DFT results

Q: What does PBE give for Cs2TiWCl6 (P-3m1)?
A: The volume is 28 Å³ per atom.

When AlNi (Pm-3m) is measured, the volume is 11.96 Å³/atom (diffraction).
Q: What does PBEsol give for B2 AlNi (Pm-3m)?
A: The volume is 12 Å³ per atom.

Task: estimate the PBEsol result for SnSi4Ge5 (I-4m2).
Answer: volume 23 Å³ per atom

Q: What does r2SCAN give for Li2RuAl (F-43m)?
A: The volume is 13 Å³ per atom.

Q: What does PET-OMat-S (machine-learned potential) give for TiCrN2 (P3m1) (+1.5% uniaxial strain along [0001])?
A: The volume is 12 Å³ per atom.

Task: estimate the SevenNet-0 (machine-learned potential) result for HfSi2O6 (C222) (at 12 GPa).
Answer: volume 15 Å³ per atom

Task: estimate the r2SCAN result for TiMoVN3 (Imm2) (at 3 GPa).
Answer: volume 9 Å³ per atom

Task: estimate the PET-MAD-S 1.6 (machine-learned potential) result for LaAlPb (I41md).
Answer: volume 28 Å³ per atom

Q: What does r2SCAN give for GaAlSb2 (Cm)?
A: The volume is 29 Å³ per atom.

Q: What does PW91 give for HfZrN2 (R-3m)?
A: The volume is 12 Å³ per atom.

Q: What does r2SCAN give for Ni5CuSn6 (P-3m1)?
A: The volume is 17 Å³ per atom.

Task: estimate the PBEsol result for Cu2ClBr (Amm2).
Answer: volume 17 Å³ per atom

In the lab, In2O3 (R-3c) shows a volume of 12.61 Å³/atom (diffraction).
Task: estimate the PBE result for In2O3 (Pnma).
Answer: volume 13 Å³ per atom

Task: estimate the PBEsol result for PbSnSSe (Pmm2) (remark: doubtful).
Answer: volume 26 Å³ per atom

Q: What does r2SCAN give for CoAuSn8 (C222)?
A: The volume is 24 Å³ per atom.

Task: estimate the CHGNet 0.3.0 (machine-learned potential) result for Ti5CN4 (Immm).
Answer: volume 10 Å³ per atom

Task: estimate the PBE+D3(BJ) result for Ga4SeS3 (P-3m1) (P-3m1 order with 0% unlike pairs).
Answer: volume 22 Å³ per atom

Task: estimate the PBE result for Y3Sc4InN8 (Pm) (at 6 GPa).
Answer: volume 13 Å³ per atom

Q: What does MEAM (force field) give for MnFe3 (R-3m)?
A: The volume is 12 Å³ per atom.

Task: estimate the PET-OMat-S (machine-learned potential) result for MnPbO4 (Cmmm).
Answer: volume 12 Å³ per atom

Q: What does PET-OMat-S (machine-learned potential) give for LiAuTe (Cmcm) (remark: doubtful)?
A: The volume is 25 Å³ per atom.

Task: estimate the revPBE result for CsH2SbO4 (P21) (-1.5% biaxial strain in the (001) plane).
Answer: volume 19 Å³ per atom

Task: estimate the MACE-MPA-0 (machine-learned potential) result for Ca2Zn3O5 (Immm).
Answer: volume 12 Å³ per atom

Task: estimate the PET-MAD-S 1.6 (machine-learned potential) result for chalcopyrite ZnSiP2.
Answer: volume 19 Å³ per atom

Task: estimate the r2SCAN result for SbSe3 (P4/mmm).
Answer: volume 24 Å³ per atom

Q: What does MACE-MPA-0 (machine-learned potential) give for Fe2IrNi5 (I4/mmm) (at 8 GPa)?
A: The volume is 11 Å³ per atom.

Task: estimate the PBEsol result for BAl3As4 (Amm2).
Answer: volume 21 Å³ per atom

Q: What does SevenNet-0 (machine-learned potential) give for Ni4GeSi (Pmn21)?
A: The volume is 11 Å³ per atom.

Task: estimate the LAK result for Sc2AlN3 (C2/m).
Answer: volume 11 Å³ per atom

Task: estimate the PBE+D4 result for Al2PAs (R3m) (-0.75% uniaxial strain along [11-20]).
Answer: volume 21 Å³ per atom

In experiments on MgO (Fm-3m), the volume is 9.34 Å³/atom (diffraction).
Q: What does PET-OMat-S+D3(BJ) (machine-learned potential) give for MgO (Fm-3m)?
A: The volume is 9 Å³ per atom.

Q: What does PBEsol give for Fe2Co3Pd3 (P-4m2)?
A: The volume is 12 Å³ per atom.